DFT results

We ran PET-OMAD-S (machine-learned potential) on TlAlPAs (space group P3m1, trigonal) and found that its V/N is 24.8 Å^3/atom.

Measurements on unstrained CuSe2O5 (C2/c) find a volume of 13.97 Å³/atom (292 K, diffraction). When CuSe$_{2}$O$_{5}$ (copper diselenite) (space group C2/c, monoclinic) (-0.75% biaxial strain in the (010) plane) is calculated with r2SCAN+D3(BJ) (remark: not the ground state), the V/N is 13.4 Å^3/atom.

We ran r2SCAN meta-GGA on RuCo$_{4}$Si$_{10}$ (space group C2/m, monoclinic) and found that its V/N is 12.9 Å^3/atom.

We ran SevenNet-0 (machine-learned potential) on MoVC$_{2}$ (space group P$\bar{3}$m1, trigonal) and found that its V/N is 9.8 Å^3/atom.

Experiment gives SiC (24-layer polytype, R3m) a volume of 10.37 Å³/atom (diffraction). We ran PET-MAD-S 1.6 (machine-learned potential) on 4H-silicon carbide (started as P63mc) and found that its V/N is 10.4 Å^3/atom.

We ran DFT-LDA on Hf$_{4}$SO$_{7}$ (space group P1, triclinic) and found that its V/N is 11.5 Å^3/atom.

Measurements on BN (F-43m) find a volume of 5.91 Å³/atom (diffraction). We ran GFN1-xTB (tight binding) on wurtzite boron nitride and found that its V/N is 5.9 Å^3/atom.

When SnGe$_{2}$SiO$_{8}$ (space group C2/m, monoclinic) (-0.5% uniaxial strain along [001]) is calculated with MACE-MPA-0 (machine-learned potential), the V/N is 9.9 Å^3/atom.

When Cu$_{2}$MgMn$_{3}$O$_{8}$ (space group R$\bar{3}$m, rhombohedral) is calculated with DFT (PBE), the V/N is 10.3 Å^3/atom.

We ran SevenNet-0 (machine-learned potential) on Si$_{3}$Ge$_{2}$Sn (space group P3m1, trigonal) (-2.4% biaxial strain in the (10-10) plane) and found that its V/N is 22.9 Å^3/atom.

When GeBi$_{2}$Sb$_{2}$Te$_{7}$ (space group P$\bar{3}$m1, trigonal) (-1% biaxial strain in the (0001) plane) is calculated with rev-vdW-DF2, the V/N is 32.1 Å^3/atom.

When τ-manganese aluminum (space group P4/mmm, tetragonal) is calculated with r2SCAN+rVV10, the V/N is 13.2 Å^3/atom.

We ran DFT (PBE) on TiPdNi$_{2}$Ge$_{4}$ (space group Pm, monoclinic) and found that its V/N is 15.6 Å^3/atom.

As measured, NbN (Fm-3m) has a volume of 10.52 Å³/atom (diffraction). We ran optB88-vdW on NbN (niobium nitride) (space group Fm$\bar{3}$m, cubic) and found that its V/N is 11.0 Å^3/atom.

When Na$_{4}$AsI (space group I4/mmm, tetragonal) is calculated with DFT-LDA, the V/N is 29.3 Å^3/atom.

When Cu$_{2}$InAlO$_{4}$ (space group C2/m, monoclinic) (-1% biaxial strain in the (001) plane) is calculated with r2SCAN meta-GGA, the V/N is 11.6 Å^3/atom.

We ran revPBE+D3(BJ) on Cu2InGaO4 (space group P2/m) (-2% uniaxial strain along [100]) and found that its V/N is 12.5 Å^3/atom.

When Ag$_{2}$InN$_{2}$I (space group I$\bar{4}$m2, tetragonal) (+1.5% biaxial strain in the (001) plane) is calculated with SevenNet-0 (machine-learned potential), the V/N is 18.4 Å^3/atom.

When InAlO$_{3}$ (space group Cm, monoclinic) is calculated with DFT (PBEsol), the V/N is 11.1 Å^3/atom.

We ran PET-OMAD-S (machine-learned potential) on Cd$_{3}$SnSe$_{3}$Te (space group P3m1, trigonal) and found that its V/N is 31.2 Å^3/atom.

When AgAuSe (space group Fddd, orthorhombic) is calculated with DFT (PBEsol), the V/N is 21.9 Å^3/atom.

When VMoCl6 (space group P-31m) is calculated with rVV10, the V/N is 23.6 Å^3/atom.

When LiScF$_{4}$ (lithium scandium tetrafluoride) (space group R$\bar{3}$m, rhombohedral) is calculated with DFT (PBE), the V/N is 11.5 Å^3/atom.

When GeSb (germanium antimonide) (space group F$\bar{4}$3m, cubic) is calculated with DFT-LDA, the V/N is 31.2 Å^3/atom.

We ran PET-OMAD-S (machine-learned potential) on Hf$_{4}$AlN$_{3}$ (space group P6$_{3}$/mmc, hexagonal) and found that its V/N is 13.4 Å^3/atom.

When TaNbO$_{5}$ (space group Pm, monoclinic) (at 8 GPa) is calculated with DFT-LDA, the V/N is 11.9 Å^3/atom.

When CoNiSi$_{4}$ (space group R$\bar{3}$m, rhombohedral) is calculated with PET-OMat-S (machine-learned potential), the V/N is 13.0 Å^3/atom.

As measured, unstrained Pd (Fm-3m) has a volume of 14.75 Å³/atom (diffraction). When hcp palladium (space group P6$_{3}$/mmc, hexagonal) (+1% biaxial strain in the (10-10) plane) is calculated with r2SCAN meta-GGA, the V/N is 15.2 Å^3/atom.

When MoSeTe (space group Pm, monoclinic) is calculated with vdW-DF-C09, the V/N is 23.0 Å^3/atom.

When Ge$_{2}$BiSbTe$_{5}$ (space group P1, triclinic) (P1 order with 67% unlike pairs) is calculated with DFT (PBE), the V/N is 32.8 Å^3/atom.

When unstrained MgI2 (P-3m1) is measured, the volume is 34.18 Å³/atom (150 K, diffraction). We ran CHGNet 0.3.0+D3(BJ) (machine-learned potential) on CdI2-type magnesium iodide (+2.4% biaxial strain in the (0001) plane) and found that its V/N is 34.0 Å^3/atom.

When TiTaRu2 (space group P4/mmm) (+2% uniaxial strain along [001]) is calculated with PET-OMat-S (machine-learned potential), the V/N is 15.3 Å^3/atom.